{"formula": "Bi3AgS5", "sg": "C2/m", "xc": "HSE06 hybrid DFT", "calculated band gap [eV]": 1.1, "lab value": "band gap = 0.6 eV (polycrystal, 295 K, diffuse reflectance absorption edge)"}
{"formula": "Ga5CoLa3", "sg": "P-62m", "xc": "r2SCAN meta-GGA", "calculated band gap [eV]": 0.0}
{"formula": "SnZnP2O7", "sg": "P-1", "xc": "HSE06 hybrid DFT", "calculated band gap [eV]": 4.5}
{"formula": "CuLi2NaBr4", "sg": "I-42m", "xc": "r2SCAN+rVV10", "calculated band gap [eV]": 2.6}
{"formula": "Y3Ni2Zn", "sg": "P4/mmm", "xc": "r2SCAN meta-GGA", "calculated band gap [eV]": 0.0}
{"formula": "InBiSr2S5", "sg": "Cmc2_1", "xc": "r2SCAN+rVV10", "calculated band gap [eV]": 1.9}
{"formula": "Tl3RbBr4", "sg": "Cmmm", "xc": "HSE06 hybrid DFT", "calculated band gap [eV]": 3.1}
{"formula": "RbHg2F8", "sg": "P-1", "xc": "r2SCAN meta-GGA", "calculated band gap [eV]": 0.0}
{"formula": "KSb2Se4", "sg": "P-1", "xc": "HSE06 hybrid DFT", "calculated band gap [eV]": 1.6}
{"formula": "AlZnLa", "sg": "Pnma", "xc": "r2SCAN meta-GGA", "calculated band gap [eV]": 0.0}
{"formula": "ZnRu2O6", "sg": "P321", "xc": "r2SCAN meta-GGA", "calculated band gap [eV]": 0.0}
{"formula": "K2Au2ThSe4", "sg": "C2/m", "xc": "r2SCAN+rVV10", "calculated band gap [eV]": 0.7}
{"formula": "Cu4SrS3", "sg": "Cmcm", "xc": "HSE06 hybrid DFT", "calculated band gap [eV]": 0.9}
{"formula": "sodium octahydrotriborate", "sg": "Pmmn", "xc": "r2SCAN+rVV10", "calculated band gap [eV]": 5.2}
{"formula": "CaSr2Ba3Te6", "sg": "C2/m", "xc": "HSE06 hybrid DFT", "calculated band gap [eV]": 2.3}
{"formula": "Pt4IrRh7", "sg": "P-3m1", "xc": "HSE06 hybrid DFT", "calculated band gap [eV]": 0.0}
{"formula": "PbS", "sg": "I4/mmm", "xc": "r2SCAN+rVV10", "calculated band gap [eV]": 0.8, "lab value": "PbS (Fm-3m): band gap = 0.41 eV (powder, diffuse reflectance)"}
{"formula": "CaNbB2O6", "sg": "R-3", "xc": "HSE06 hybrid DFT", "calculated band gap [eV]": 2.1}
{"formula": "orthopyroxene MnMgSi2O6", "xc": "HSE06 hybrid DFT", "calculated band gap [eV]": 4.8}
{"formula": "PuScCl5", "sg": "C2/c", "xc": "HSE06 hybrid DFT", "calculated band gap [eV]": 0.7}
{"formula": "Cr8GaCu3Se16", "sg": "R3m", "xc": "HSE06 hybrid DFT", "calculated band gap [eV]": 0.0}
{"formula": "ZrCu2Te3", "sg": "C2/m", "xc": "HSE06 hybrid DFT", "calculated band gap [eV]": 0.3}
{"formula": "CaC2-III", "sg": "C2/m", "xc": "HSE06 hybrid DFT", "calculated band gap [eV]": 3.6}
{"formula": "PrKO2", "sg": "R-3m", "xc": "HSE06 hybrid DFT", "remark": "4f levels left out", "calculated band gap [eV]": 5.1}